wurtzite indium(III) nitride was studied in DFT (r2SCAN), where its softest optical mode frequency at q = 0 (negative if unstable) equals 86.90 1/cm.
Within PET-OMAD-S (machine-learned potential), HgZn2SeTe2 [P3m1] (+4.5% biaxial strain in the (10-10) plane) is found to have a mean atomic volume of 29.6 A^3/atom.
Within DFT (PBE), Ba3SnTi2O9 [P4/mmm] (-1.6% uniaxial strain along [001]) is found to have an average transverse strain of 0.433 %.
BaAuInAs2 [P3m1] was studied in optB88-vdW (remark: without LO-TO splitting), where its highest optical phonon frequency at Γ equals 187 1/cm.
ordered Mg0.75Zn0.25O [Cmmm] was studied in DFT (PBEsol), where its relative energy vs. the R-3m polymorph equals -0.99 meV per atom.
WCr3O8 [Cmmm] (-0.8% biaxial strain in the (001) plane) was studied in MACE-MPA-0 (machine-learned potential), where its mean atomic volume equals 10.6 A^3/atom.
ordered In0.5Ga0.5S [P4/mmm] was studied in DFT (r2SCAN) (remark: without LO-TO splitting), where its highest optical phonon frequency at Γ equals 254 1/cm.
CuNi2O4 [Fd-3m] (-0.8% biaxial strain in the (001) plane) was studied in MACE-MPA-0 (machine-learned potential), where its E(ε) − E(0) equals 0.469 meV per atom and its average in-plane normal stress (+ tensile, − compressive) equals -0.919 GPa.
Sr2RuSnO6 [I4/m] (+1.5% uniaxial strain along [110], other dimensions held) was studied in DFT (PBE) (remark: not the ground state), where its average nearest-neighbour interatomic distance equals 2.139 Å, its min. Ru–1NN distance equals 1.979 Å and its longest Ru–neighbour distance in the first coordination sphere equals 2.065 Å.
A two-dimensional structure of gallium(II) telluride (GaTe) (+4% uniaxial strain in its plane, at right angles to a shortest lattice vector) was studied in DFT (PBEsol), where its VBM depth below vacuum equals 5.21 eV.
Within MACE-MPA-0 (machine-learned potential), Fe2Co3Ni3 [Pmc2_1] is found to have a softest optical mode frequency at q = 0 (negative if unstable) of 76.03 1/cm.
Within WC, CoPdCu [P-3m1] (+1.5% biaxial strain in the (0001) plane) is found to have a magnetization M of 0.65 μB per atom.
Within DFT (PBE), rock-salt magnesia (+3% biaxial strain in the (111) plane) is found to have a mean atomic volume of 10.3 A^3/atom. When unstrained MgO (Fm-3m) is measured, the volume is 9.34 Å³/atom (diffraction).
ordered Ga0.5Al0.5P [P-4m2] (-0.8% uniaxial strain along [100]) was studied in GFN1-xTB (tight binding), where its mean atomic volume equals 21.8 A^3/atom.
Within PET-MAD-S 1.6 (machine-learned potential), TaWSi4 [Cmmm] (remark: without LO-TO splitting) is found to have a highest optical phonon frequency at Γ of 389 1/cm.
Within DFT (PBE), Hf2RhGa [Pmmm] (on the lattice of Ti2RhGa) is found to have a density of states within about 0.2 eV of the Fermi energy of 0.690 states/eV per atom and an average Fermi velocity of 4.420 10⁵ m/s.